compound; space group; case; experimental value; functional; remark; result
Lu2ZrO5; P1, no. 1; -; -; r²SCAN; -; calculated band gap E_g 3.8 eV
K3Ca2RuO6; C2/m; -; -; r²SCAN; -; E_form -2.1 eV/atom
LaAuBi2; P4/nmm, no. 129; -; -; r2SCAN+rVV10; -; bulk modulus B 66 GPa
MgAlON; Pca2_1, no. 29; -; -; a hybrid's calculation of manganese's light (HSE06 ΔSCF on r2SCAN+U's structure, scaled to measurement); -; Mn²⁺ emission energy 2.236 eV
LiMgIrGa; F-43m, no. 216; -; -; r²SCAN; -; E_form -0.5 eV/atom
Li3Nd2(BO3)3; P21/c; -; -; r²SCAN; 4f moments left out; magnetization M 0.0 Bohr magnetons per atom
SmPdIn; P-62m, no. 189; (0001)-oriented surface; -; the study of adsorption in HSE06 (starting from r2SCAN's structures); -; S adsorption energy (HSE06) -3.567 eV
La2SiO4Se; Pbcm, no. 57; -; -; DD-r2SCANH with spin-orbit coupling; -; calculated band gap E_g 4.4 eV
Cs24Cr7MoO28; P1, no. 1; -; -; HSE06; -; E_form -1.7 eV/atom
Sc4N; C2/c, no. 15; -; -; r²SCAN; -; "maximum local magnetic moment 0.18 μB; saturation magnetisation μ_0M_s 0.00 T; absolute DOS spin polarization at E_F 0.00 %; min(E_non-FM) − E_FM -5 meV per magnetic atom"
TlDy6S4; C2/m, no. 12; -; -; r²SCAN; -; E_form -1.7 eV/atom
defect chalcopyrite CdGa2Se4; I-4; start: r²SCAN; smallest direct gap 2.5 eV (direct, photoconductivity); G0W0 from r2SCAN; -; "lowest direct E_g^QP (G0W0 from r2SCAN) 2.80 eV; lowest direct bandgap relative to the fundamental bandgap (one-shot GW from r2SCAN) 0.00 eV"
Sr3Ga2O6; R3; -; -; HSEsol; -; calculated band gap E_g 4.6 eV
TaNb2Be2; P4/mbm; -; -; r²SCAN; -; "dω/dP of the highest-frequency Γ-point mode 4.75 cm⁻¹ per GPa; mode Grüneisen parameter of the highest-frequency zone-center phonon 1.30; pressure derivative of the highest Raman-active phonon frequency 4.75 cm⁻¹ per GPa; minimum Grüneisen parameter of zone-center modes above 50 cm⁻¹ 0.58; bulk modulus B under hydrostatic conditions 177 GPa; highest zone-centre vibrational wavenumber excluding the longitudinal-optical (LO) shift 648 cm-1"
NiCuSb2; P-3m1, no. 164; (10-10)-oriented surface; -; the study of adsorption in HSE06+D4 (starting from r2SCAN's structures); -; "energy of adsorption of hydrogen from D4-corrected HSE06 0.04 eV; energy of adsorption of CO from the D4-corrected HSE06 hybrid functional -0.73 eV; ΔΔE_ads(H − CO) with the D4-corrected HSE06 hybrid functional 0.77 eV"
Li2MnTeO6; R3, no. 146; -; -; r2SCAN+U; -; magnetization M 0.3 Bohr magnetons per atom